{"compound": "Ge2BiSb3Te8", "space_group": "Pm", "method": "PBEsol", "V/N [Å3/atom]": 29.4}
{"compound": "Cs2RbLaCl6", "space_group": "Fm-3m", "method": "PET-OMAD-S (machine-learned potential)", "V/N [Å3/atom]": 38.7}
{"compound": "tetragonal KLaSn₂O₆", "space_group": "P4/mmm, No. 123", "method": "SevenNet-0 (machine-learned potential)", "V/N [Å3/atom]": 13.8}
{"compound": "monoclinic ordered Mg₀.₅Zn₀.₅WO₄", "space_group": "P2, No. 3", "method": "PBEsol", "V/N [Å3/atom]": 11.0}
{"compound": "tetragonal TiNiAl₂", "space_group": "I4/mmm, No. 139", "method": "r2SCAN", "remark": "doubtful", "V/N [Å3/atom]": 13.9}
{"compound": "stannite Cu₂CdGeSe₄", "space_group": "I4̄2m, No. 121", "system": "+1.5% isotropic strain within the (110) plane", "method": "PBEsol", "V/N [Å3/atom]": 23.1}
{"compound": "cubic Ge", "space_group": "Ia3̄, No. 206", "method": "WC", "V/N [Å3/atom]": 21.0, "measured": "Ge (Fd-3m): volume 22.64 Å³/atom (298 K, diffraction)"}
{"compound": "orthorhombic TiGe₂O₆", "space_group": "C222, No. 21", "method": "MACE-MPA-0 (machine-learned potential)", "V/N [Å3/atom]": 18.0}